DFT results

compound	space group	case	measured	functional	remark	result
SnCdPbS3	P3m1	-	-	r2SCAN meta-GGA	-	reciprocal of the direction-averaged inverse hole effective mass 0.469 m_0
Rb2Na2SeTe	P4mm	-	-	DFT (PBEsol)	-	G_H 10.13 GPa; Young's modulus (Voigt–Reuss–Hill average) 25.84 GPa; C11 35.42 GPa; C12 6.85 GPa; C13 14.52 GPa
ZnCd2Te3	Imm2	-	-	DD-r2SCANH	-	calculated energy band gap 1.9 eV
CuPdSr2N	P4/mmm	-	-	DFT (PBEsol)	-	ΔE_f -0.4 eV per atom
FeW3	R-3m	-	-	vdW-DF	-	calculated energy band gap 0.0 eV
LaZnGa2	R-3m	on the lattice of LaAuGa2	-	LAK	-	DOS within ~0.2 eV of E_F 0.327 states/eV per atom; Fermi velocity averaged over the Fermi surface 6.312 10⁵ m/s
Bi2Sc3Se	Immm	constrained to the Sc3Sb2Se lattice	-	HSE06 hybrid DFT	-	wavenumber of the lowest-lying optical phonon at the Brillouin zone centre (negative if imaginary) 48.73 cm-1
AlTiSr2O6	Fm-3m	-	-	PET-OMAD-S (machine-learned potential)	-	longitudinal acoustic velocity (polycrystalline average) 7.528 km s⁻¹; v_t (polycrystal) 4.238 km s⁻¹; elastic Debye temperature θ_D 625.3 K
ZnRh2NiC	P4/mmm	-	-	HSE06 hybrid DFT	-	V/N 12 A^3/atom
ZnLiKSe2	I-4m2	-	-	DFT (PBEsol)	-	C33 46.60 GPa; C44 9.13 GPa; Poisson's ratio (Voigt–Reuss–Hill average) 0.272; longitudinal acoustic velocity (polycrystalline average) 3.532 km s⁻¹; v_t (polycrystal) 1.976 km s⁻¹; elastic Debye temperature θ_D 231.6 K
Ca2PdO4	Cmmm	-	-	HSE06 hybrid DFT	-	calculated smallest direct gap 3.189 eV
Mo6NbTi	P4/mmm	-	-	HSE06 hybrid DFT	doubtful: it includes the strain energy of another functional's geometry	ΔE_f -0.1 eV per atom
La4Ba2S7O	R3m	-	-	r2SCAN+D4	-	ε_∞ (isotropic average) 4.549; long-wavelength index of refraction (isotropic average) 2.133; birefringence (n_e − n_o) 0.023
GaInS2Se	Cmc21	under uniaxial strain of -2.25% in the [010] direction, other dimensions fixed	-	DFT-LDA	-	strain energy per atom 1.691 meV atom⁻¹; uniaxial stress (tension positive) -1.156 GPa
Sc4La	I4/mmm	-	-	PET-OMat-S (machine-learned potential)	-	bulk modulus K 42 GPa
CdCaBaS3	Cmcm	-	-	HSE06 hybrid DFT	-	calculated energy band gap 3.3 eV
PtPd2	Cmcm	on the lattice of PtNi2	-	DFT (PBEsol)	without LO-TO splitting	highest-frequency Γ mode without LO–TO splitting 338 cm-1
ZrTi3	Cmcm	-	Ti0.75Zr0.25 (alloy, α (hcp), P63/mmc): band gap 0 eV (a metal, no gap)	HSE12s	-	calculated energy band gap 0.0 eV
LaRuIn5	P4/mmm	-	-	PBEsol+DMFT	-	calculated energy band gap 0.0 eV
Sn2Sc6O	P-3m1	-	-	DFT (PBEsol)	without LO-TO splitting	highest-frequency Γ mode without LO–TO splitting 410 cm-1
Hg2BeSe2Te	Imm2	-	-	r2SCAN meta-GGA	without LO-TO splitting	highest-frequency Γ mode without LO–TO splitting 485 cm-1
B2NP	Pmc21	-	-	GFN1-xTB (tight binding)	-	conduction-band effective mass 2.10 m_0
Mo2WSTe3Se2	Cm	-	-	rev-vdW-DF2	-	ΔE_f -0.4 eV per atom
TiFeNiAl	F-43m	-	-	DFT (PBEsol)	-	elastic Debye temperature θ_D 478.0 K
HgSr2P2	I4/mmm	-	-	r2SCAN0	-	V/N 31 A^3/atom
Na2BF5	I41/amd	-	-	r2SCAN meta-GGA	-	calculated energy band gap 7.3 eV
orthorhombic perovskite yttrium scandate	-	-	-	DFT (PBEsol)	-	ΔE_f -3.6 eV per atom
Mg4Te3Se	Pm-3m	-	-	r2SCAN meta-GGA	-	birefringence (n_e − n_o) 0.000
carbon dioxide	P42/mnm	-	CO2 (Pa-3): volume 14.82 Å³/atom (150 K, diffraction)	rVV10	doubtful: two programs disagree under rVV10	V/N 14 A^3/atom
Zn3BeTe4	P-43m	biaxially strained by -3% in the (001) plane	-	DFT (PBEsol)	-	strain energy per atom 12.39 meV atom⁻¹; average in-plane stress (σ_xx + σ_yy)/2 (tensile > 0) -2.494 GPa
Ba2Cd2Au4ZnCu	C222	-	-	DFT (PBEsol)	without LO-TO splitting	highest-frequency Γ mode without LO–TO splitting 147 cm-1
Ba3Fe2PbSe9	P-3m1	-	-	HSE06 hybrid DFT	-	V/N 29 A^3/atom